Crystal; Space group; Case; Functional; Remark; Bulk resistivity at room temperature [μΩ cm]; experiment
orthorhombic Ta2ZrGe2Si4; C222; -; r2SCAN meta-GGA; -; 16.7; -
Lu4N3; I4/mmm; on the lattice of Y4N3; r2SCAN meta-GGA; -; 58.5; -
tetragonal InPtRhSc; I-4m2; -; r2SCAN meta-GGA; -; 8.6; -
orthorhombic MoTa3; Cmcm; -; DFT (PBEsol); -; 14.3; -
rhombohedral CuPt3Ca2; R-3m; -; DFT (PBEsol); -; 20.1; -
rhombohedral AlZn2CuY4; R-3m; -; DFT (PBEsol); -; 85.0; -
Ba2NiAgAs2; P-6m2; -; r2SCAN meta-GGA; doubtful; 39.4; -
PdSn2; Pnnm; -; r2SCAN meta-GGA; -; 17.4; -
TaMoAs2; Imm2; +2% biaxial strain in the (100) plane, other dimensions held; r2SCAN meta-GGA; -; 31.1; -
orthorhombic GaNi4Hf; Cmmm; -; DFT (PBEsol); -; 15.9; -
tetragonal Ag2CdSc; P4mm; -; DFT (PBEsol); -; 21.5; -
tetragonal Cu6NiPt; P4/mmm; -; DFT (PBEsol); -; 3.6; -
SrIrAl4Si2; P4/mmm; on the lattice of CaIrAl4Si2; DFT (PBEsol); -; 26.7; -
trigonal Ni2TiP2; P-3m1; -; DFT (PBEsol); -; 21.3; -
W4MoC5; P-6m2; -; r2SCAN meta-GGA; -; 12.3; -
hexagonal GaCuZr; P-6m2; -; DFT (PBEsol); -; 31.3; -
monoclinic ZrScLa2P4; P2/m; on the lattice of Y2ScZrP4; r2SCAN meta-GGA; -; 15.6; -
hexagonal RhMoP; P-62m; -; r2SCAN meta-GGA; doubtful; 88.1; -
tetragonal W5Mo3; I-4m2; on the lattice of Nb3W5; r2SCAN meta-GGA; -; 7.1; -
tetragonal NbW3GeSi7; P4mm; -; r2SCAN meta-GGA; -; 21.2; -
rhombohedral CuRhMo3Ti3; R3; -; r2SCAN meta-GGA; -; 107.2; -
tetragonal PtAg2BaSi; I4mm; -; DFT (PBEsol); -; 33.0; -
Y2CuNi; P4/mmm; -; DFT (PBEsol); -; 20.4; -
tetragonal NiCo2RuSi8; P4/mmm; +3% biaxial strain in the (001) plane; DFT (PBEsol); -; 39.1; -
monoclinic Nb2TiN3; Cm; -; r2SCAN meta-GGA; -; 40.8; -
tetragonal AgPt2Ta; I4/mmm; on the lattice of HfPt2Ag; r2SCAN meta-GGA; -; 46.3; -
trigonal AlYMgGe2; P3m1; -; DFT (PBEsol); -; 36.7; -
tetragonal Sn3AuSr; I4mm; -; DFT (PBEsol); -; 31.4; -
RhPd; P3m1; -; DFT (PBEsol); -; 12.3; -
hexagonal Mo6GeSi2; P-62m; -; DFT (PBEsol); -; 94.7; -
tetragonal Pd3Ti; I4/mmm; -; DFT (PBEsol); -; 16.9; -
β-Sn; I4_1/amd; -; DFT (PBEsol); -; 9.8; resistivity 11.5 μΩ cm (polycrystal, 273 K, handbook value)